First-principles data

NbO4Y(010) surface (space group Imm2), film thickness 9.9 Å; HSE06@PBE; valence band maximum below the vacuum level: 7.91 eV
4H-CSi(10-10) surface (space group P63mc), d_slab = 10.7 Å, hydrogen termination; HSE06@PBE; computed E_g: 3.57 eV [experimental value: bulk CSi (4H, P63mc): band gap = 3.26 eV (300 K)]
HfZrTiN3 (space group Imm2), (010) surface, 6.7 Å film; DFT-r2SCAN; surface energy σ: 1.55 J m⁻²
In2NP (space group P3m1), neutral N vacancy, 36-atom cell, from the pure elements; DFT-PBEsol; E_form: 0.55 eV
ZrTiO4 (space group C2/m); DFT-PBEsol; computed E_g: 3.35 eV [experimental value: ZrTiO4 (alloy, Pbcn): band gap = 3.65 eV (diffuse reflectance at room temperature)]
ordered GaP0.5As0.5(11-20) surface (space group P3m1), film thickness 5.9 Å; HSE06@PBE; computed minimum direct band gap: 2.107 eV [experimental value: GaP0.5As0.5 (alloy, F-43m): smallest direct gap = 2.04 eV (polycrystal, 1e+17 carriers per cm³, 300 K, electroreflectance)]
Sb4Se3Te3 (space group P-1), (110) surface, 7.0 Å film; DFT-PBE; valence band maximum below the vacuum level: 4.87 eV
ordered CdI0.25Br1.25Cl0.5, nanosheet; r²SCAN+D3(BJ) (remark: doubtful: it includes the strain energy of another functional's geometry); mixing energy relative to isostructural Cd2I3Cl and Cd2Br3Cl sheets: 0.732 meV atom⁻¹
brucite H2MgO2, nanosheet, number of layers: 4; HSE06@PBE; valence band maximum below the vacuum level: 5.82 eV
ordered Zr0.5Ti0.5N(110) surface (space group P4/mmm), film thickness 4.5 Å; DFT-PBE; mean NN distance: 2.120 angstrom; height difference between the highest and lowest nuclei in the film: 2.259 angstrom; shortest nearest-neighbor distance: 2.067 angstrom
ordered Hf0.8Zr0.2N (space group C2/m), neutral H interstitial (H(i)), 30-atom host supercell; DFT-r2SCAN; largest host-atom relaxation distance: 0.117 angstrom
ordered W0.5Mo0.5GeSi (space group Amm2); PET-OMat-S (machine-learned potential); incompressibility: 181 GPa
ordered W0.4Mo0.6(100) surface (space group C2/m), film thickness 19.2 Å; PET-MAD-S 1.6 (machine-learned potential); surface energy σ: 3.28 J m⁻²
InGaO3 (space group R-3), (0001) surface, 4.7 Å film; DFT-PBEsol; valence band maximum below the vacuum level: 5.34 eV
As2Nb (space group I4/mmm), Nb-site Ti (TiNb), Ti doping level: 20%; DFT-r2SCAN; electronic DOS in a window of about ±0.4 eV centered on the Fermi energy: 0.461 states/eV per atom
TiW2 (space group Fmmm), (100) surface, 7.9 Å film; r²SCAN+rVV10 (remark: doubtful: it includes the strain energy of another functional's geometry); surface energy σ: 3.51 J m⁻²